Calculated properties

rhombohedral Ce2SrPbO6 (No. 146), -3% biaxial strain parallel to (11-20) by GGA-PBEsol → volume 15.6 A^3/atom
Bi6TeSe5 (P3m1), +1% biaxial strain in the (0001) plane by GFN1-xTB (tight binding) → volume 27.5 A^3/atom
HfSnO4 (I41md), at 15 GPa by revTPSS → volume 11.8 A^3/atom
rhombohedral ZrVCSi (No. 160) by r2SCAN meta-GGA → volume 13.9 A^3/atom
rhombohedral Sc2InGaO6 (No. 146), +1% biaxial strain parallel to (0001) by r2SCAN meta-GGA → volume 11.6 A^3/atom
rhombohedral CSi11 (No. 146) by GFN1-xTB (tight binding) → volume 19.8 A^3/atom
Hf2GeO6 (P-3m1) by SevenNet-l3i5 (machine-learned potential) → volume 10.4 A^3/atom
rhombohedral In2S3 (No. 166), -1% strain applied along the [1-100] axis by PET-OMat-S+D3(BJ) (machine-learned potential) → volume 22.1 A^3/atom [measured: unstrained In2S3 (R-3c): volume = 21.83 Å³/atom (diffraction)]
monoclinic In4GaAs3Sb2 (No. 8) by PET-OMAD-S+D3(BJ) (machine-learned potential) → volume 28.4 A^3/atom
orthorhombic SnWO5 (No. 31), -3% biaxial strain parallel to (001) by SevenNet-0 (machine-learned potential) (remark: doubtful) → volume 14.3 A^3/atom
monoclinic PbSi5C2Ge4 (No. 6) by PET-MAD-S 1.6 (machine-learned potential) → volume 18.5 A^3/atom
monoclinic HfZrTi2O8 (No. 3) by r2SCAN meta-GGA → volume 12.8 A^3/atom